ordered In0.75Ga0.25P [P-43m]
functional: PET-OMat-S (machine-learned potential)
volume: 25 Å³ per atom

yttrium chloride [C2/m]
functional: PET-OMAD-S+D3(BJ) (machine-learned potential)
volume: 28 Å³ per atom
lab value: volume = 31.05 Å³/atom (diffraction)

Al10As2Sb5P3 [Pm]
functional: AM05
volume: 25 Å³ per atom

Zn3CdS3Se [R3m]
functional: DFT-PBEsol
volume: 21 Å³ per atom

GaAlPt [F-43m]
functional: MACE-MPA-0 (machine-learned potential)
volume: 18 Å³ per atom

MoW2S4Se2 [Cm]
functional: PET-OMat-S+D3(BJ) (machine-learned potential)
volume: 18 Å³ per atom

Ga2NAs [P3m1]
functional: DFT-PBEsol
volume: 17 Å³ per atom

wurtzite aluminum nitride [P63mc]
functional: MEAM (force field)
volume: 10 Å³ per atom
lab value: volume = 10.43 Å³/atom (diffraction)

W2Mo3 [C2/m]
functional: PET-OMat-S (machine-learned potential)
volume: 16 Å³ per atom

spinel iron orthogermanate
functional: DFT (LDA)
volume: 10 Å³ per atom
lab value: volume = 10.63 Å³/atom (diffraction)

Nb2CN [P3m1]
functional: DFT-PBEsol
volume: 13 Å³ per atom

In5P3As2 [I-4m2]
functional: SevenNet-0 (machine-learned potential)
volume: 27 Å³ per atom

NiMoWTi [F-43m]
functional: SevenNet-0 (machine-learned potential)
volume: 15 Å³ per atom

Hg3CdSe2Te2 [Cmm2]
functional: DFT-r2SCAN
volume: 32 Å³ per atom

Al2CuNi [P4/mmm]
functional: DFT-PBE
volume: 13 Å³ per atom

ZrHf4CN4 [Imm2]
functional: DFT-PBEsol
volume: 12 Å³ per atom

GeSb2SeTe3 [R3m]
functional: rev-vdW-DF2
volume: 30 Å³ per atom

NiPtGe2 [P21/c]
functional: PET-OMat-S (machine-learned potential)
volume: 15 Å³ per atom

GeBi2Te4 [R3m]
functional: rev-vdW-DF2
volume: 33 Å³ per atom
lab value: GeBi2Te4 (R-3m): volume = 29.61 Å³/atom (diffraction)

nickel(II) bromide [R-3m]
functional: r²SCAN+rVV10
volume: 23 Å³ per atom
lab value: volume = 24.21 Å³/atom (diffraction)

Zr2Rh [I4/mcm]
functional: PET-MAD-S 1.6 (machine-learned potential)
volume: 20 Å³ per atom

gallium antimonide [I-4m2]
functional: DFT-r2SCAN
volume: 23 Å³ per atom

SnZr2Hf3O2 [C2]
functional: DFT-PBEsol
volume: 17 Å³ per atom

rocksalt lead selenide [Fm-3m]
functional: DFT (LDA)
volume: 27 Å³ per atom
lab value: volume = 28.67 Å³/atom (298 K, diffraction)

ordered Sr0.5Ca0.5F2 [P4/mmm]
functional: SevenNet-0 (machine-learned potential)
volume: 15 Å³ per atom

Al2Ru4NbTi [R-3m]
functional: SevenNet-l3i5 (machine-learned potential)
volume: 15 Å³ per atom

hcp Au [P63/mmc]
functional: EAM (force field)
volume: 17 Å³ per atom
lab value: volume = 17.77 Å³/atom (diffraction)

Ba2Ca5 [C2/m]
functional: DFT-PBEsol
volume: 45 Å³ per atom

ordered AlP0.5As0.5 [P-4m2]
functional: DFT-PBE
volume: 22 Å³ per atom

Mg2TiSnO6 [R3]
functional: DFT-PBEsol
volume: 11 Å³ per atom

ordered Si0.625Ge0.375 [P-43m]
functional: PET-OMAD-S (machine-learned potential)
volume: 21 Å³ per atom

α-NaS [P-62m]
functional: DFT-PBE
volume: 23 Å³ per atom
lab value: NaS (R-3m): volume = 26.23 Å³/atom (diffraction)